First-principles data

SevenNet-0 (machine-learned potential) gives PbSrSn2O6 (space group P4mm) a lowest optical phonon at the zone centre (negative if imaginary) of -69.72 cm⁻¹.
PBEsol predicts that Si4C3Ge (space group Pm) ((001) in-plane biaxial strain of -2%) has a longest distance from Si to its first shell of neighbours of 2.271 Å and a strain normal to the (001) plane of 1.624 %.
PBEsol gives NaLaHf2O6 (space group I-42m) (under uniaxial strain of +1% in the [001] direction) (remark: doubtful) a mean electron effective mass of 1.26 electron masses.
GFN1-xTB (tight binding) predicts that CuAu-ordered Al0.5Ga0.5As ((110) in-plane biaxial strain of +1.5%) has a volume of 23 Å³ per atom.
PET-MAD-S 1.6 (machine-learned potential) predicts that L21 NbRu2Al has a volume of 15 Å³ per atom. Measurements on it find a volume of 14.43 Å³/atom (diffraction).
LDA gives CuCl2 (space group P4/mmm) a volume of 23 Å³ per atom. Experimentally, CuCl2 (C2/m) has a volume of 21.92 Å³/atom (diffraction).
PW91 predicts that Hf2WTiO8 (space group Pm) (biaxially strained by -2.4% in the (001) plane, cell otherwise fixed) has a density of states within about 0.4 eV of the Fermi level of 0.345 states/eV per atom and a largest spin moment on one atom of 0.001 μB.
PET-MAD-S 1.6 (machine-learned potential) predicts that ordered Si0.5Ge0.5 (space group Pmma) has a bulk modulus of 78 GPa.